Calculated properties

Calculations on Ni2AlB2 in Cmmm with Meep, on r²SCAN yield a wire-grid polarisation extinction ratio for 365 nm light of 24.1 dB and a pass-axis transmittance of the wire grid at 365 nm of 66 %.
With DFT-r2SCAN, we obtain for NaH in F-43m, #216 a volume per atom of 18 Å³/atom. Experimentally, NaH (Fm-3m) has a volume of 14.53 Å³/atom (diffraction).
With r²SCAN+rVV10, we obtain for Na2SnGeI3Br3 in P2_1/m, #11 a ρ_calc of 4.29 g cm⁻³, an E_hull (compound itself excluded from the hull) of 57 meV atom⁻¹ and an atomization energy per atom of 2.82 eV atom⁻¹.
With HSE06 with spin-orbit coupling where it matters, averaged at 300 K, over all directions, we obtain for CaGa2N2 in P6_3/mmc, #194 an average hole effective mass (HSE06) of 0.41 mₑ.
With DFT-PBEsol, we obtain for MnNiAs in Pnma a mean current spin polarization ⟨P⟩ (e-ph scattering only) of 68 %, a maximum spin polarization of the phonon-limited current over all directions of 71 %, a magnitude of the average transport spin polarization (electron–phonon scattering only) of 68 % and an intrinsic (phonon-limited) resistivity along the easy transport direction at 300 K of 26.22 uOhm cm.
Calculations on Pt2VO6 in C2/m, #12 (temperature: 300, grain: 50) with Boltzmann equation in r²SCAN+U (remark: without scattering by spins) yield an orientation-averaged phonon thermal conductivity at T = 300 K from r²SCAN+U Boltzmann transport calculations of 8.37 W/m-K, a lattice thermal conductivity along the least conductive direction at 300 K (BTE, r2SCAN+U) of 4.82 W/m-K, a lattice thermal conductivity anisotropy κ_max/κ_min at 300 K (r2SCAN+U, BTE) of 2.30 and a κl,avg at T = 300 K and grain size d = 50 nm from r²SCAN+U of 3.0 W/m-K.
Calculations on Mg3HgTe4 in P-4m2 (temperature: 300) with r²SCAN+rVV10 yield a κL,c(300 K) from DFT (r2SCAN) + phonon BTE of 0.91 W/m-K.
With DFT-r2SCAN, we obtain for SrNb3O8 in Amm2, #38 an absolute reflectance anisotropy between polarizations at 633 nm of 10 points, a ⟨ε2^inter⟩ (λ = 800–2500 nm) of 2.5, a mean absorption cross section per unit volume of a small sphere in water at wavelengths from 700 to 1350 nm of 21.2 μm² per μm³ and a mean absorption cross section per unit volume of a small sphere in water at wavelengths from 400 to 700 nm of 1.8 μm² per μm³.
With DFT-r2SCAN, we obtain for Cs5Ta2Nb3O10F10 in Pc a shear modulus of 26 GPa and a Young's modulus (Y) of 69 GPa.
With DFT-r2SCAN, we obtain for a (0001)-oriented Na2Li2Zn15 surface in R-3m, #166 a γ_surf of 0.9 J/m².
Calculations on the (21-31) surface of SrHg4Cd in P-6 with DFT-r2SCAN yield a γ_surf of 0.5 J/m².
With DFT-r2SCAN, we obtain for Y5Ir2Bi in I4/mcm, #140 a net magnetization of 0.0 μ_B/atom.
With r²SCAN+U, we obtain for a (0 1 0)-oriented MnTiGeO5 surface in P-1, #2 a γ_surf of 0.9 J/m².
Calculations on CrO2 in Pbcn with r²SCAN+rVV10 yield a shear modulus of 130 GPa and a Young's modulus (Y) of 332 GPa.
Calculations on the (01-11) surface of K2PbF6 in P-3m1 with DFT-r2SCAN yield a γ_surf of 0.2 J/m².
With DFT-r2SCAN, we obtain for Ga in Fm-3m a volume per atom of 18 Å³/atom. Experiment gives Ga (Cmcm) a volume of 18.63 Å³/atom (220 K, diffraction).
With Boltzmann equation in the hybrid HSE06, we obtain for cubic La2O3 (temperature: 300) an average lattice thermal conductivity at 300 K (HSE06) of 6.4 W/m-K, a κL along the lowest-κ direction at 300 K (HSE06, BTE) of 6.43 W/m-K, a max-to-min anisotropy ratio of the phonon thermal conductivity at 300 K from HSE06 BTE calculations of 1.00, an average phonon linewidth-to-frequency ratio at 300 K from the Boltzmann transport equation with HSE06 of 2.43 % and a relative weight of the Wigner coherence term in κ_lat at 300 K (BTE with the HSE06 hybrid functional) of 13.28 %.
Calculations on Zr5Al2SiN in I4/mcm with DFT-r2SCAN yield a ρ_calc of 5.40 g cm⁻³, an E_hull (compound itself excluded from the hull) of 173 meV atom⁻¹, an atomization energy per atom of 5.80 eV atom⁻¹ and an electronic DOS g(EF) of 0.63 per eV per atom.
Calculations on Cu3Pd2PtO6 in Pmna, #53 (temperature: 300) with DFT-r2SCAN (remark: without scattering by spins) yield a lattice thermal conductivity along the most conductive direction at 300 K (BTE, r2SCAN) of 50.70 W/m-K, a mean κ_lat at 300 K with no phonon–isotope scattering (r2SCAN phonon BTE) of 44.82 W/m-K, an a-axis lattice thermal conductivity at 300 K (r2SCAN, phonon BTE) of 50.70 W/m-K, a lattice thermal conductivity along the b axis at 300 K (BTE, r2SCAN) of 29.63 W/m-K and a κL,c(300 K) from DFT (r2SCAN) + phonon BTE of 48.32 W/m-K.
Calculations on SiN2S2O8F6 in C2/m, #12 with BSE on r²SCAN yield a linear dichroism in N K-edge XAS of 25.35 Mb and a BSE depth of the lowest-energy N K-edge XAS peak below the CBM of 6.6 eV.
With DFT-r2SCAN, we obtain for ScRu4Ga4 in I4/mmm (remark: the magnetic order is undecided) a maximum atomic magnetic moment μ_max of 0.50 μ_B, a saturation magnetization of 0.17 T, an absolute spin polarisation at the Fermi level of 44 % and an energy advantage of parallel spin alignment over the best alternative arrangement of 1 meV per magnetic atom.
With r²SCAN, quasi-harmonic to first order, we obtain for PdGeO4 in P2/m, #10 an average linear CTE at 300 K (r2SCAN) of 6.3 10⁻⁶/K, a r2SCAN average linear TEC in the range 300–1000 K of 8.1 10⁻⁶/K, a Grüneisen γ (300 K, r²SCAN) of 1.41 and a (∂P/∂T)_V at 300 K (r2SCAN) of 4.10 MPa/K.
With DFT-PBEsol, we obtain for Zr2TaNb6Pb in P4/mmm, #123 a ρ_calc of 9.86 g cm⁻³ and an electronic DOS g(EF) of 1.12 per eV per atom.
With DFT-r2SCAN, we obtain for ScMn3Co4Sb4 in P-43m, #215 a formation energy per atom of -0.3 eV atom⁻¹.